Simulation summary

A15 Mo₃Si in Pm3̄n, No. 223 by PBE (remark: doubtful) => density of states N(E) averaged over approximately E_F ± 0.2 eV 0.507 states/eV per atom
Ti2Sn2WSe10, sheet by LDA => work function Φ 5.68 eV
Ga2AlInO6 in Cm by B3LYP => theoretical minimum direct energy gap 4.234 eV
GaTaCGe in P3m1, +2% biaxial strain in the (0001) plane by SevenNet-0 (machine-learned potential) (remark: doubtful: it relaxed to a cell whose proportions differ from the given one's by over 8%) => E_strained − E_unstrained 4.683 meV atom⁻¹, average in-plane stress (tensile positive) 2.202 GPa
Al₂PAs in Cm, No. 8 by GFN1-xTB (tight binding) => frequency of the lowest Γ-point optical mode (negative values denote imaginary frequencies) 57.68 cm^-1
Y2SnTiO6 in R32 by PW91 => conduction-band effective mass 4.29 mₑ
ZrSnS4 in P-4m2 by PET-MAD-S 1.6 (machine-learned potential) => frequency of the lowest Γ-point optical mode (negative values denote imaginary frequencies) 68.75 cm^-1
Hf₂Pd in I4/mmm, No. 139 by r²SCAN+rVV10 => average volume per atom 19.0 Å³/atom [measured: volume = 19.48 Å³/atom (diffraction)]